| formula | symmetry | system | method | remark | result | measured |
|---|---|---|---|---|---|---|
| MnIn | P6/mmm | +1% uniaxial strain along [11-20] | optB86b-vdW | - | net spin moment 1.55 μB per atom | - |
| InAlPBi | Pmc21 | - | GGA-PBEsol | - | D(E) averaged from about 0.2 eV below to about 0.2 eV above EF 0.035 states/eV per atom; polycrystalline shear modulus in the Voigt-Reuss-Hill approximation 22.55 GPa; VRH Young's modulus 59.33 GPa; Poisson's ratio (Voigt–Reuss–Hill average) 0.316; longitudinal sound speed in the polycrystalline material 3.844 km s⁻¹; transverse acoustic velocity vT in polycrystalline form 1.996 km s⁻¹ | - |
| YZr2Al6 | P6/mmm | - | MACE-MPA-0 (machine-learned potential) | - | elastic tensor component C44 88.63 GPa; Poisson's ratio (Voigt–Reuss–Hill average) 0.197; longitudinal sound speed in the polycrystalline material 6.673 km s⁻¹; transverse acoustic velocity vT in polycrystalline form 4.099 km s⁻¹; Debye temperature (elastic) 507.7 K | - |
| Rb₂BiOF₅ | I4mm | - | PBE0 | - | lowest optical phonon frequency at Γ (imaginary shown as negative) -31.37 cm-1 | - |
| V₆IrNi | Pm-3 | - | MACE-MPA-0 (machine-learned potential) | - | bulk modulus 189 GPa | - |
| GaBP₂ | P-4m2 | +0.5% uniaxial strain along [001] | r²SCAN | - | cell volume per atom 15.7 Å³/atom | - |
| HgIn₄Sb₄S | R3m | -1% uniaxial strain along [1-100] | CHGNet 0.3.0 (machine-learned potential) | - | strain-induced change in total energy -0.164 meV atom⁻¹; uniaxial stress (+ tensile, − compressive) -0.045 GPa | - |
| KNaPb₂Br₆ | R3 | +2.4% uniaxial strain along [1-100], other dimensions held | r²SCAN | - | strain-induced change in total energy 1.692 meV atom⁻¹; uniaxial stress (+ tensile, − compressive) 0.619 GPa | - |
| perovskite KMgF₃ | - | +3.38% shear strain between [001] and [110] | r²SCAN | - | lowest optical phonon frequency at Γ (imaginary shown as negative) 152.0 cm-1; direction-averaged lattice contribution to the thermal conductivity at 300 K 7.561 W m⁻¹ K⁻¹; average κL at 300 K (isotopically pure) 7.632 W m⁻¹ K⁻¹ | unstrained KMgF3 (Pm-3m): thermal conductivity = 10 W/(m K) (295 K) |
| TeSbBr | P3m1 | - | rev-vdW-DF2 | - | E_form -0.49 eV/atom | - |
| K2AuCoO4 | Pm | - | LC-ωPBE | - | calculated Eg 9.43 eV | - |
| MoTi₃CN | Amm2 | - | GGA-PBEsol | - | D(E) averaged from about 0.2 eV below to about 0.2 eV above EF 0.558 states/eV per atom | - |
| RbBaSrO₆I | R3 | - | r²SCAN | doubtful | hole effective mass (harmonic mean over directions) 2.790 m_e | - |
| LiTlZrF₆ | P312 | - | GGA-PBEsol | - | CBM effective mass 1.26 m_e | - |
| NbCu | Cmcm | - | MACE-MPA-0 (machine-learned potential) | - | lowest optical phonon frequency at Γ (imaginary shown as negative) 69.14 cm-1 | - |
| Sc₂Zr₂FeRuCo₂ | I4mm | +2.4% biaxial strain in the (001) plane | GGA-PBEsol | - | lowest optical phonon frequency at Γ (imaginary shown as negative) 103.3 cm-1 | - |